Simulation summary

Within PET-OMat-S (machine-learned potential), LaCoIrGe2 in I-4m2 (remark: without LO-TO splitting) is found to have a highest zone-center phonon of 257 cm-1.
Measurements on unstrained SiO2 (rutile (stishovite), P42/mnm) find a highest zone-centre phonon of 967 cm⁻¹ (Raman scattering). Within GGA-PBEsol, moganite (SiO2) (+1.5% biaxial strain parallel to (010), zero out-of-plane strain) (remark: without LO-TO splitting) is found to have a highest zone-center phonon of 1175 cm-1.